DFT results

r2SCAN gives Sc3Au2Al2Zn2 (space group Cm) a volume per atom of 18.0 Å^3/atom.

PBEsol predicts that Hf8Co (space group I4/mmm) has a computed E_gap of 0.00 eV.

PBEsol predicts that TiSiC2 (space group P63mc) (-1.5% uniaxial strain along [11-20]) has a computed minimum vertical band gap of 1.150 eV.

r2SCAN predicts that Fe5Pt4Ni (space group P4/mmm) has a volume per atom of 13.4 Å^3/atom.

HSE06 gives Ac2HfN2S2 (space group I4/mmm) (+1.5% uniaxial deformation along [001]) a volume per atom of 20.2 Å^3/atom.

r2SCAN predicts that InB5AsSb5 (space group P3m1) has a mass density of 5.990 g/cm^3, an average nearest-neighbor distance of 2.269 Å, an a-axis lattice constant of 3.795 Å, a length of lattice vector c of 18.95 Å and an average distance from the B site to its 4 nearest neighbors of 2.294 Å.

LDA predicts that SrMgZrVO6 (space group F-43m) has a total magnetic moment per atom of 0.09 μB per atom.

rev-vdW-DF2 gives SnBr2 (space group P42/mnm) an energy relative to the Pnma phase of 46.63 meV per atom.

r²SCAN+rVV10 predicts that NiAu5In4 (space group C2/m) has a DOS within ~0.2 eV of E_F of 0.402 states/eV per atom.

PBEsol gives MgLa2GeO6 (space group R-3) a volume per atom of 11.6 Å^3/atom.

SOGGA predicts that Cd4Zn2S3Te3 (space group P3m1) has a formation energy from the elements of -0.45 eV atom⁻¹.

HSE06 gives IrN2 (space group P21/c) (-2.25% biaxial strain in the (100) plane) a CBM effective mass of 1.72 m0.

r²SCAN+rVV10 gives Hf4C3 (space group R-3m) a volume per atom of 14.1 Å^3/atom.

r2SCAN predicts that MgTaCo6 (space group P4/mmm) has a total magnetic moment per atom of 0.85 μB per atom.

PBEsol gives Zr6TiV3Ag2 (space group Cmmm) (remark: doubtful) a volume per atom of 18.6 Å^3/atom.

LDA gives Pb2HgS2Br2 (space group C2/m) (remark: doubtful: it relaxed to a cell whose proportions differ from the given one's by over 8%) a hole effective mass (harmonic mean over directions) of 0.884 m0, a shear modulus (VRH average) of 12.97 GPa, an aggregate Young's modulus Y (VRH) of 34.92 GPa, a Poisson's ratio from the Hill-averaged bulk and shear moduli of 0.346, a polycrystalline longitudinal sound velocity of 2.783 km s⁻¹ and a v_t (polycrystal) of 1.351 km s⁻¹.

r2SCAN predicts that TiAu (space group Pm-3m) (on the lattice of WAu) (remark: doubtful) has a DOS within ~0.2 eV of E_F of 0.778 states/eV per atom.

Experimentally, NpRu2Si2 (I4/mmm) has a volume of 16.33 Å³/atom (diffraction). PBEsol gives NpRu2Si2 (space group I4/mmm) a volume per atom of 16.1 Å^3/atom.

PBEsol predicts that ordered Cs0.5Rb0.5Br0.5I0.5 (space group P4/mmm) (-2% uniaxial deformation along [100]) (remark: without LO-TO splitting) has a maximum zone-center phonon frequency (no LO-TO splitting) of 88 cm⁻¹.

HSE06 gives Y3Zn2In3 (space group P-62m) (remark: doubtful: it relaxed to a cell whose proportions differ from the given one's by over 8%) a lowest zone-center optical phonon frequency (negative if imaginary) of 61.15 cm⁻¹.

r²SCAN+SOC gives Pt7Al (space group Fm-3m) (at a pressure of 4 GPa) (remark: doubtful) a DOS within ~0.2 eV of E_F of 0.924 states/eV per atom.

r2SCAN predicts that VFe2Al (space group Fm-3m) ((001) in-plane biaxial strain of -1%) has a strain energy per atom of 3.788 meV per atom and an avg. in-plane stress (+ = tension) of -5.347 GPa.

HSE06 predicts that SrZnBiF (space group P4/nmm) ((001) in-plane biaxial strain of +1.5%) has a computed minimum vertical band gap of 0.356 eV, a strain energy per atom of 2.872 meV per atom and an avg. in-plane stress (+ = tension) of 1.375 GPa.

OFR2 gives TaIrNi2 (space group P4/mmm) (using the TaCoNi2 cell parameters) a DOS within ~0.2 eV of E_F of 0.250 states/eV per atom, an average Fermi velocity of 3.236 10⁵ m/s and a maximum spin magnetic moment on a single atom of 0.000 μB.